Simulation summary

compound & space group & case & expt. & theory & result \\
\hline
TmOCl & R-3m & - & formation enthalpy -990 kJ/mol (powder, average of published experimental values) & r2SCAN+D4 & energy of formation -3.57 eV per atom \\
zirconium cobalt tin telluride (Zr2Co2SnTe) & P-4m2 & temperature: 300 & - & Boltzmann equation in the hybrid HSE06 & mean lattice thermal conductivity at 300 K by the Boltzmann equation in HSE06 21.77 W/(m K); lattice thermal conductivity in its worst direction at 300 K by the Boltzmann equation in HSE06 21.61 W/(m K); ratio of the best direction's lattice thermal conductivity to the worst's at 300 K by the Boltzmann equation in HSE06 1.02; mean width of the phonons, as a share of their frequency, at 300 K by the Boltzmann equation in HSE06 0.46 %; share of the lattice thermal conductivity that is tunnelling between modes at 300 K by the Boltzmann equation in HSE06 0.85 % \\
ZnAlGeN3 & C222 & - & - & r2SCAN & energy of formation -0.73 eV per atom \\
Hg2ZnTe3 & Cc & - & - & r2SCAN & energy of formation -0.32 eV per atom \\
SrLa2O4 & I-42d & - & - & HSE06 & computed least direct gap 5.43 eV; computed band gap with spin-orbit coupling 5.35 eV \\
copper zinc platinum oxide (Cu2ZnPtO4) & Cmmm & - & - & r2SCAN+U & density 8.11 g/cm³; energy above competing phases 36 meV/atom \\
V2CrMnSi & Cm & - & - & r2SCAN & volume 12.8 Å³ per atom \\
dysprosium copper phosphide (DyCu2P2) & P-3m1 & - & - & r2SCAN & shear modulus 48 GPa; Young's modulus 125 GPa \\